Computed values

Crystal & Space group & Case & Method & Result & experiment \\
\hline
Y2AgCu4Ga3 & P-4m2 & - & PBEsol & DOS near EF (about ±0.4 eV) 0.543 states/eV per atom & - \\
GaZn₅Mn₂ & No. 55 & neutral zinc vacancy defect (site 3 of 3), periodic cell with 32 atoms & r2SCAN+rVV10 & DOS near EF (about ±0.4 eV) 0.406 states/eV per atom; spin polarization near the Fermi level -36.32 %; cell spin magnetic moment 25.63 μB; maximum local spin moment 3.618 μB & - \\
ZrCrAlC & P-6m2 & neutral Al vacancy (18-fold site), 32-atom cell & AM05 & DOS near EF (about ±0.4 eV) 0.677 states/eV per atom; spin polarization near the Fermi level 14.20 %; cell spin magnetic moment 12.42 μB; maximum local spin moment 1.734 μB & - \\
Cr2C & R-3m & P substituting for C, 14.3% P & r²SCAN & DOS near EF (about ±0.4 eV) 0.871 states/eV per atom & - \\
Pt2PdSi4 & R-3m & Au substituting for Pt, 1 in 8 & PBEsol & DOS near EF (about ±0.4 eV) 0.316 states/eV per atom & - \\
GaY₃Si₃ & No. 44 & neutral silicon vacancy defect (9-fold site), periodic cell with 35 atoms & r2SCAN+SOC & DOS near EF (about ±0.4 eV) 0.499 states/eV per atom & - \\
ScZnGaAl & Pmmm & neutral Al-on-Ga antisite, 32-atom cell & HSE06 & DOS near EF (about ±0.4 eV) 0.251 states/eV per atom & - \\
Mg2RhIn3 & Pmma & neutral In vacancy (8-fold site), 24-atom cell & r²SCAN & DOS near EF (about ±0.4 eV) 0.398 states/eV per atom & - \\
Ni₅AuSe₈ & No. 119 & - & rev-vdW-DF2 & DOS near EF (about ±0.4 eV) 0.628 states/eV per atom & - \\
gamma′-Ni3Al & Pm-3m & - & PBEsol & DOS near EF (about ±0.4 eV) 0.950 states/eV per atom; spin polarization near the Fermi level -25.00 %; maximum local spin moment 0.256 μB & ordered moment = 0.075 μB (cubic Cu3Au type (L1_2), for Ni, magnetisation) \\
Nb₆C₃N & No. 146 & neutral niobium vacancy defect (site 1 of 2), periodic cell with 40 atoms & HSE06 & DOS near EF (about ±0.4 eV) 0.364 states/eV per atom & - \\
NiZr₂AsP & No. 194 & neutral phosphorus on the arsenic site, periodic cell with 30 atoms & r2SCAN+rVV10 & DOS near EF (about ±0.4 eV) 0.255 states/eV per atom & - \\
Nb6WIr & Amm2 & Ti substituting for Nb (site 1 of 4), 1 in 24 & PBEsol & DOS near EF (about ±0.4 eV) 0.737 states/eV per atom & - \\
Sn₃InAg₄Ba₂ & No. 21 & cadmium on the tin site (5-fold site), on 1 of 9 sublattice sites & HSE06 & DOS near EF (about ±0.4 eV) 0.422 states/eV per atom & - \\
CuSr₂O₂ClBr & No. 107 & - & r2SCAN+SOC & DOS near EF (about ±0.4 eV) 0.127 states/eV per atom & - \\
Zn₂Sc & No. 189 & neutral zinc vacancy defect (next to 6 Sc and 3 Zn), periodic cell with 27 atoms & PBEsol & DOS near EF (about ±0.4 eV) 0.628 states/eV per atom & - \\
GaCu₄Ca₂Si₃ & No. 115 & neutral calcium on the copper site (site 1 of 3), periodic cell with 30 atoms & mBEEF & DOS near EF (about ±0.4 eV) 0.366 states/eV per atom & - \\
Ti₄CN₃ & No. 13 & - & HSEsol & DOS near EF (about ±0.4 eV) 0.265 states/eV per atom & - \\
sudovikovite (platinum diselenide) & - & - & LDA & DOS near EF (about ±0.4 eV) 0.266 states/eV per atom & - \\
InNi₆Ru₂Si₁₅ & No. 8 & - & HSE06 & DOS near EF (about ±0.4 eV) 0.190 states/eV per atom & - \\
MnBa₃Sb₂O₉ & No. 164 & - & SCAN+rVV10 & DOS near EF (about ±0.4 eV) 0.101 states/eV per atom; spin polarization near the Fermi level 81.10 %; maximum local spin moment 4.362 μB & MnBa3Sb2O9 (C2/c): ordered moment = 4.08 μB (for Mn, 2.3 K, powder neutron diffraction) \\
NpAsTe & No. 129 & antimony on the tellurium site, doped with 12.5% antimony & PBEsol & DOS near EF (about ±0.4 eV) 2.230 states/eV per atom; spin polarization near the Fermi level 88.48 %; cell spin magnetic moment 28.08 μB; maximum local spin moment 3.393 μB & - \\
Sr2Pt4Zn3In & P-4m2 & neutral In-on-Sr antisite, 30-atom cell & PBEsol & DOS near EF (about ±0.4 eV) 0.348 states/eV per atom & - \\
CuHfSc & No. 107 & neutral hafnium interstitial, periodic cell with 27 atoms & r2SCAN+D3(BJ) & DOS near EF (about ±0.4 eV) 0.930 states/eV per atom & - \\